LiSrP (P6_3/mmc) was studied in DD-RSH-CAM, where its calculated smallest direct gap equals 2.209 eV.

AgLaCaS2Se (Cmcm) (on the lattice of PbLaAgS2Se) was studied in DFT-HSE06, where its calculated smallest direct gap equals 2.684 eV.

AsS2 (C2/m) (-1% uniaxial strain along [010]) was studied in r2SCAN+D3(BJ), where its calculated smallest direct gap equals 1.516 eV.

Within DFT-HSE06, orthorhombic tridymite (SiO2) (C2221) (+3.6% shear strain between [001] and [100]) is found to have a calculated smallest direct gap of 7.410 eV, an energy relative to the unstrained cell of 1.596 meV/atom and a shear stress of 0.942 GPa. Experiment gives unstrained SiO2 (P42/mnm) an optical gap of 8.75 eV (single crystal, 290 K, optical absorption threshold).